formula, symmetry, method, remark, result, experiment
LaPt4Al3, "R-3m, rhombohedral", PET-OMat-S (machine-learned potential), -, elastic stiffness constant C44 48.79 GPa; νH 0.323; polycrystalline longitudinal sound velocity 4.138 km/s; transverse elastic wave velocity in the polycrystal 2.115 km/s; ΘD (elastic) 269.3 K, -
Hf3MoRu2, "P4/mmm, tetragonal", MACE-MPA-0 (machine-learned potential), -, elastic stiffness constant C44 63.48 GPa; νH 0.313; polycrystalline longitudinal sound velocity 4.749 km/s; transverse elastic wave velocity in the polycrystal 2.478 km/s; ΘD (elastic) 317.5 K, -
BaPdO3, P63mc, SevenNet-0 (machine-learned potential), -, elastic stiffness constant C44 13.64 GPa; νH 0.305; polycrystalline longitudinal sound velocity 3.646 km/s; transverse elastic wave velocity in the polycrystal 1.931 km/s; ΘD (elastic) 255.7 K, -
LaIrGeN, P4/nmm, PET-OMat-S (machine-learned potential), -, elastic stiffness constant C44 66.62 GPa; νH 0.305; polycrystalline longitudinal sound velocity 4.791 km/s; transverse elastic wave velocity in the polycrystal 2.539 km/s; ΘD (elastic) 323.8 K, -
Ag2GaBS4, I-4, PET-OMat-S (machine-learned potential), -, elastic stiffness constant C44 21.33 GPa; νH 0.365; polycrystalline longitudinal sound velocity 4.671 km/s; transverse elastic wave velocity in the polycrystal 2.152 km/s; ΘD (elastic) 269.9 K, -
Mn2Co, "P-3m1, trigonal", r2SCAN, doubtful, elastic stiffness constant C44 69.30 GPa; νH 0.250; polycrystalline longitudinal sound velocity 5.183 km/s; transverse elastic wave velocity in the polycrystal 2.992 km/s; ΘD (elastic) 423.3 K, -
ZrAuAl, P63mc, PET-OMat-S (machine-learned potential), -, elastic stiffness constant C44 69.47 GPa; νH 0.275; polycrystalline longitudinal sound velocity 4.647 km/s; transverse elastic wave velocity in the polycrystal 2.590 km/s; ΘD (elastic) 322.1 K, -
Au (gold), "Fm-3m, cubic", LDA, -, elastic stiffness constant C44 37.66 GPa; νH 0.439; polycrystalline longitudinal sound velocity 3.408 km/s; transverse elastic wave velocity in the polycrystal 1.127 km/s; ΘD (elastic) 149.8 K, "C44 42 GPa (fcc), Poisson's ratio 0.412 (from Voigt-averaged single-crystal constants), longitudinal speed of sound 3.251 km/s, transverse speed of sound 1200 m/s (293 K, hard drawn), Debye temperature 165 K (compiled low-temperature limit)"
YScCu2O4, "P-3m1, trigonal", MACE-MPA-0+D3(BJ) (machine-learned potential), -, elastic stiffness constant C44 11.55 GPa; νH 0.381; polycrystalline longitudinal sound velocity 5.935 km/s; transverse elastic wave velocity in the polycrystal 2.606 km/s; ΘD (elastic) 362.3 K, -
WNiIrRh, "I-4m2, tetragonal", PET-OMat-S (machine-learned potential), -, elastic stiffness constant C44 166.8 GPa; νH 0.296; polycrystalline longitudinal sound velocity 5.393 km/s; transverse elastic wave velocity in the polycrystal 2.902 km/s; ΘD (elastic) 401.8 K, -
Al6PAs4Sb, "P3m1, trigonal", PET-OMAD-S (machine-learned potential), -, "elastic stiffness constant C44 28.56 GPa; νH 0.289; hardness (Vickers, empirical estimate) 4.917 GPa; polycrystalline longitudinal sound velocity 5.497 km/s; transverse elastic wave velocity in the polycrystal 2.993 km/s; ΘD (elastic) 347.6 K", -
TiTaCu2, Fm-3m, LDA, -, elastic stiffness constant C44 65.36 GPa; νH 0.422, -
V4MoAl, "P4/mmm, tetragonal", MACE-MPA-0 (machine-learned potential), -, elastic stiffness constant C44 12.91 GPa; νH 0.414; polycrystalline longitudinal sound velocity 5.848 km/s; transverse elastic wave velocity in the polycrystal 2.242 km/s; ΘD (elastic) 314.3 K, -
BeAl2SiN4, "I-42m, tetragonal", SevenNet-0 (machine-learned potential), -, elastic stiffness constant C44 171.6 GPa; νH 0.259; polycrystalline longitudinal sound velocity 10.49 km/s; transverse elastic wave velocity in the polycrystal 5.986 km/s; ΘD (elastic) 932.5 K, -
Hf2ZrVN4, "P4mm, tetragonal", PET-OMat-S (machine-learned potential), not the ground state, elastic stiffness constant C44 92.14 GPa; νH 0.273; polycrystalline longitudinal sound velocity 6.362 km/s; transverse elastic wave velocity in the polycrystal 3.557 km/s; ΘD (elastic) 525.7 K, -
CdHg3Zn4S8, "P3m1, trigonal", Stillinger-Weber (force field), -, elastic stiffness constant C44 24.35 GPa; νH 0.339; polycrystalline longitudinal sound velocity 4.645 km/s; transverse elastic wave velocity in the polycrystal 2.291 km/s; ΘD (elastic) 272.1 K, -